Calculated properties

GGA-PBEsol run on ordered AuCl0.5Br0.5 in Amm2 finished: ΔHf = 0.08 eV per atom
GGA-PBE run on HfMg2 in Fd-3m finished: average DOS within approximately ±0.2 eV of the Fermi level = 1.588 states/eV per atom
PET-OMat-S (machine-learned potential) run on ordered Ta0.5Nb0.5Co2 in P-6m2 finished: V/N = 12.7 Å^3/atom
GW (G0W0 from PBE) run on monoclinic InSe in C2/m finished: computed bandgap = 1.03 eV; vs experimental value: InSe (γ, R3m): band gap 1.29 eV
GGA-PBEsol run on TiTa in Cmmm, +2% (001) biaxial strain (remark: without LO-TO splitting) finished: highest Γ-point phonon frequency = 182 cm^-1
revPBE+D3(BJ) run on ordered LiCl0.5Br0.5 in P3m1, +1% (0001) biaxial strain finished: V/N = 21.7 Å^3/atom
PET-MAD-S 1.6 (machine-learned potential) run on GeSn3C6 in Cm finished: ΔHf = 0.88 eV per atom
GGA-PBE run on CuAu-type In0.5Ga0.5As finished: V/N = 26.6 Å^3/atom
HSEsol run on CdI2, two-dimensional crystal, isotropic in-plane strain of +2% finished: conduction band minimum below the vacuum level = 3.62 eV
GGA-PBEsol run on ordered Ta0.5Nb0.5C in P-6, -3% biaxial strain in (10-10), no Poisson relaxation finished: computed bandgap = 0.00 eV
LDA run on InGa2YN4 in P-42m finished: orientationally averaged effective hole mass (harmonic average) = 1.576 m_0
HSE06@PBE run on ordered GaP0.625As0.375 in Pm, +1% (100) biaxial strain finished: computed bandgap = 1.61 eV
GGA-PBEsol run on SbNb2AsO10 in Pm (remark: doubtful: it includes the strain energy of another functional's geometry) finished: ΔHf = -1.74 eV per atom
r²SCAN run on MoSeTe, two-dimensional crystal (remark: doubtful) finished: conduction band minimum below the vacuum level = 4.40 eV
RPBE run on bcc Fe in Im-3m finished: average DOS within approximately ±0.2 eV of the Fermi level = 0.988 states/eV per atom, avg. Fermi velocity vF = 3.779 10⁵ m/s, spin polarisation in the vicinity of the Fermi level = 42.29 %, largest on-site spin moment = 2.306 μB; vs experimental value: ordered moment 2.2 μB (for Fe, polarized neutron diffraction)
GGA-PBEsol run on Cr2AgTe4 in Fd-3m, +1% (001) biaxial strain finished: V/N = 25.8 Å^3/atom; vs experimental value: unstrained Cr2AgTe4 (Fd-3m): volume 26.25 Å³/atom (diffraction)
GGA-PBE run on rutile SnO2 in P42/mnm, -1.6% biaxial strain in the (001) plane finished: me* = 0.17 m_0; vs experimental value: unstrained SnO2 (P42/mnm): electron mass 0.3 m_e (density-of-states)
PET-MAD-S 1.6+D3(BJ) (machine-learned potential) run on In2GaP2Sb in P3m1 finished: V/N = 26.2 Å^3/atom
HSE run on TiO2 in R32, at the lattice parameters of SnO2 finished: computed minimum vertical band gap = 4.915 eV; vs experimental value: unstrained TiO2 (anatase, I41/amd): smallest direct gap 3.5 eV
GGA-PBEsol run on InBAsSb in Pmm2, -1% (001) biaxial strain finished: length of lattice vector a = 3.394 angstrom, lattice constant b = 4.007 angstrom, unit-cell edge length c = 6.490 angstrom, ρ_calc = 6.064 g/cm^3, mean nearest-neighbour distance = 2.272 angstrom, min. B–1NN distance = 2.055 angstrom
LDA run on In2TeSe, sheet, -1% biaxial strain in its plane finished: conduction band minimum below the vacuum level = 4.06 eV
SevenNet-0 (machine-learned potential) run on Sc2InAlO6 in R3 finished: lowest Γ-point phonon frequency excluding acoustic modes (imaginary reported as negative) = 158.4 cm^-1
non-SCC DFTB+LJ (tight binding) run on h-BN, +1.6% [1-100] uniaxial strain, lateral dimensions fixed (remark: doubtful) finished: orientationally averaged effective hole mass (harmonic average) = 0.983 m_0
GGA-PBEsol run on full-Heusler MnNi2Sn finished: length of lattice vector a = 5.962 angstrom, ρ_calc = 9.121 g/cm^3, mean nearest-neighbour distance = 2.582 angstrom, min. Mn–1NN distance = 2.582 angstrom, longest Mn bond length in the first coordination shell = 2.582 angstrom; vs experimental value: a = 6.053 Å (X-ray diffraction)
PET-OMAD-S+D3(BJ) (machine-learned potential) run on SnPtS4 in P-3m1 (remark: doubtful: it relaxed to a cell whose proportions differ from the given one's by over 8%) finished: V/N = 18.3 Å^3/atom
GGA-PBEsol run on α-cristobalite SiO2, P = 6 GPa (remark: without LO-TO splitting) finished: highest Γ-point phonon frequency = 1132 cm^-1; vs experimental value: SiO2 (P41212) at ambient pressure: highest zone-centre phonon 1196 cm⁻¹ (powder, infrared spectroscopy)
GGA-PBE run on AgCuIn in P3m1 (remark: doubtful) finished: avg. Fermi velocity vF = 10.69 10⁵ m/s
GGA-PBEsol run on LiAg7 in Fm-3m finished: V/N = 16.4 Å^3/atom
SevenNet-l3i5 (machine-learned potential) run on C15 MgCu2, P = 5 GPa (remark: without LO-TO splitting) finished: highest Γ-point phonon frequency = 346 cm^-1
RPBE run on La2WMoN6 in Pmm2, -2.4% uniaxial strain along [010] finished: average DOS within approximately ±0.2 eV of the Fermi level = 0.089 states/eV per atom
GGA-PBEsol run on Sn2GeSe3 in P-3m1, -1.5% (10-10) biaxial strain finished: V/N = 24.2 Å^3/atom
WC run on chalcopyrite CdSiAs2 in I-42d, +4.5% biaxial strain in (001), no Poisson relaxation finished: E_strained − E_unstrained = 40.55 meV/atom, half-trace of the in-plane stress tensor (compression negative) = 5.478 GPa